Calculated properties

LiCu2P2 in I4/mmm, no. 139
functional: DFT-PBE
volume: 14.5 Å³/atom
experiment: volume 14.43 Å³/atom (diffraction)

KTlAl2F8 in Cmmm, -1% biaxial strain in the (001) plane
functional: DFT-PBEsol
longest distance from K to its first shell of neighbours: 2.856 Å
strain normal to the (001) plane: 0.488 %